DFT results

- SrFe2As2 (I4/mmm): vdW-DF2 spin moment of Fe 2.24 μB; vs measured: ordered moment = 0.94 μB (for Fe)
- D03 Fe3Si: r²SCAN+D4 spin moment of Fe 2.64 μB; vs measured: ordered moment = 2.2 μB (DO3, for Fe, Fe [B] site, 8 Fe neighbours)
- D03 GaFe3 (No. 225): HSEsol spin moment of Fe 3.16 μB; vs measured: ordered moment = 2.18 μB (for Fe, 298 K, site D)
- CdI2-type FeI2: r²SCAN+D4 spin moment of Fe 3.52 μB; vs measured: ordered moment = 3.7 μB (CdI2 type, for Fe)
- cubanite (Fe2CuS3): optB88-vdW spin moment of Fe 2.70 μB; vs measured: ordered moment = 3.2 μB (for Fe, roughly)
- bcc Fe: revTPSS spin moment of Fe 2.18 μB; vs measured: ordered moment = 2.18 μB (for Fe, net of 3d and 4s parts, neutron diffraction)
- Ba2BiFeS5 (barium bismuth iron sulfide) (No. 62): r²SCANh spin moment of Fe 3.62 μB; vs measured: ordered moment = 3.78 μB (for Fe, at a low temperature, by neutron diffraction, on a powder)
- β-FeB (No. 62): RPBE spin moment of Fe 1.26 μB; vs measured: ordered moment = 1.1 μB (for Fe, 4 K, magnetisation)
- FeK2Ge3Se8 (No. 4): optB86b-vdW spin moment of Fe 3.08 μB
- tetragonal Fe2B (I4/mcm): revPBE+D3 spin moment of Fe 1.80 μB; vs measured: ordered moment = 1.9 μB (tetragonal CuAl2-type, for Fe)
- Fe4O5 (iron oxide) (No. 63): AM05 spin moment of Fe 3.34 μB, spin moment of O 0.15 μB
- La4FeSb2Se10 (Pbcm): DFT (PBEsol) spin moment of Fe 2.94 μB